DFT results

formula  space group  case  method  remark  calculated lowest direct bandgap [eV]  experimental value
Al2O3  -  (0001) surface slab, with a thickness of about 9 Å  DFT (PBEsol)  -  4.887  -
Sb2Te3  R-3m  sheet, 1 layer  HSE06 hybrid DFT  -  1.119  -
3C-SiC  -  (110) slab, H-passivated thin film, t = 4.6 Å  DFT (PBE)  -  2.948  bulk SiC (3C, F-43m): smallest direct gap = 6.0 eV (298 K)
wurtzite ZnSe  P63mc  (10-10) slab, 6.9 Å thick layer  DFT (PBEsol)  -  1.845  bulk ZnSe (wurtzite, P63mc): band gap = 2.83 eV (300 K, direct)
Cs2Pt3S2Se2  Fmm2  (110) surface, 5.6 Å film  PBE0@PBE  doubtful: the step to a band edge, which was taken from another method's bands, may not hold here  1.767  -
zircon-type BNbO4  -  -  WC  -  2.658  -
Na3LiAgCl3Br2  Imm2  (100) slab, 7.9 Å thick layer  HSE06 hybrid DFT  -  4.126  -
CaCl2  Fm-3m  (110) surface, 11.7 Å film  HSEsol  -  5.743  bulk CaCl2 (Pnnm): band gap = 10.5 eV (single crystal, XPS and quantum yield)
MgSiN2  R-3m  (11-20) slab, 8.5 Å thick layer  HSE06@PBE  -  3.652  MgSiN2 (Pna21): smallest direct gap = 6.35 eV (film, optical transmittance)
W2Mo2S5Se3  Cm  two-dimensional structure, 1 layer thick  r²SCAN+D3(BJ)  -  1.767  -
LiOH  P4/nmm  -  HSE06@PBE  -  6.185  -
In6Se5S  Cm  two-dimensional structure, thickness of 2 layers  HSE06@PBE  -  1.731  -
trigonal Te  P3121  -  RPBE+D3  -  0.236  band gap = 0.33 eV (298 K)
NaN3  C2/m  (100) surface, 11.8 Å film  HSE06@PBE  -  5.480  -
CsCl-type CsBr  Pm-3m  (110) slab, 12.0 Å thick layer  LDA+SOC  -  3.719  bulk CsBr (CsCl type, Pm-3m): band gap = 7.3 eV (mostly low-temperature values)
AlSc4N5  I4/m  (100) slab, 3.5 Å thick layer  r2SCAN meta-GGA  -  1.801  -
Ga2AlAs3  P3m1  (11-20) slab, 6.1 Å thick layer  PBE+D4  -  0.654  -
InScO3  R3c  (11-20) slab, 8.2 Å thick layer  r2SCAN meta-GGA  -  2.559  -
ScCu2GaO4  P-3m1  (11-20) slab, 6.2 Å thick layer  r²SCAN+D3(BJ)  -  1.388  -
6H-ZnS  P63mc  (10-10) slab, 4.4 Å thick layer  DFT (PBEsol)  -  0.752  bulk ZnS (6H, P63mc): band gap = 3.84 eV
rock-salt NaCl  Fm-3m  (110) surface, 9.9 Å film  PBE+D4  -  4.257  bulk NaCl (Fm-3m): band gap = 8.5 eV
PbTe  P63/mmc  (010) surface, 7.7 Å film  HSE06 hybrid DFT  -  1.090  bulk PbTe (rocksalt, Fm-3m): smallest direct gap = 0.32 eV (300 K)
BeAgGaS3  P-1  -  HSE06@PBE  -  3.183  -
cubic K2SiF6  -  -  HSEsol  -  9.853  optical gap = 9.6 eV (powder, 7.3 K, exciton peak in synchrotron VUV luminescence excitation spectrum)
CsBrF  I4/mmm  -  HSE06@PBE  -  3.865  -
Na5Cl3Br2  C2/m  (100) slab, 4.5 Å thick layer  HSE06@PBE  -  5.757  -
YScInN3  I4mm  (110) slab, 4.7 Å thick layer  DFT (PBE)  -  0.516  -
In3PAs2  P3m1  (11-20) slab, 4.3 Å thick layer  DFT (PBE)  -  1.628  bulk In3PAs2 (alloy, F-43m): band gap = 0.7 eV (0 K, transmission edge and photoluminescence)
BaLaGaO4  I4mm  (100) surface, 7.9 Å film  DFT (PBE)  -  2.109  -
zinc-blende CdS  -  -  rSCAN  -  1.444  band gap = 2.4 eV (sphalerite)
Zn2GeO4  I-42d  (110) slab, 12.6 Å thick layer  HSE06@PBE  -  3.915  bulk Zn2GeO4 (R-3): band gap = 4.68 eV
GeSiO4  Cmmm  (010) slab, 6.1 Å thick layer  PBE0@PBE  -  5.148  -